Calculated properties

B12PbSi (P4/mmm) | DFT (PBE) | a 4.178 Å | length of lattice vector c 8.352 Å | mass per unit volume 4.158 g cm⁻³ | mean nearest-neighbour (NN) spacing 1.882 Å
MnP-type iron monophosphide, (001) in-plane biaxial strain of +4.5% | DFT (PBEsol) | a 5.328 Å | lattice parameter b 3.140 Å | length of lattice vector c 5.546 Å | mass per unit volume 6.214 g cm⁻³ | mean nearest-neighbour (NN) spacing 2.230 Å | minimum first-shell coordination distance d_min of P 2.230 Å; vs measured: FeP (orthorhombic MnP-type, Pnma): a = 5.197, b = 3.099, c = 5.794 Å (300 K, Pnma setting, diffraction, on the paper's own axes); unstrained FeP (MnP type, Pnma): density 6.07 g/cm³ (298 K)
eitelite Na₂MgC₂O₆ | DFT (PBEsol) | a 4.949 Å | length of lattice vector c 16.25 Å | mass per unit volume 2.749 g cm⁻³ | mean nearest-neighbour (NN) spacing 1.553 Å; vs measured: a = 4.942, c = 16.406 Å (eitelite), density 2.729 g/cm³ (288 K)
antimony trioxide (P-3m1), pressure: 3 GPa | DFT (PBE) | a 3.789 Å | length of lattice vector c 5.660 Å | mass per unit volume 6.878 g cm⁻³ | mean nearest-neighbour (NN) spacing 2.269 Å | average distance from the Sb site to its 7 nearest neighbors 2.408 Å; vs measured: Sb2O3 (phase not stated) at ambient pressure: density 5.67 g/cm³ (powder, white pigment, printed as relative density)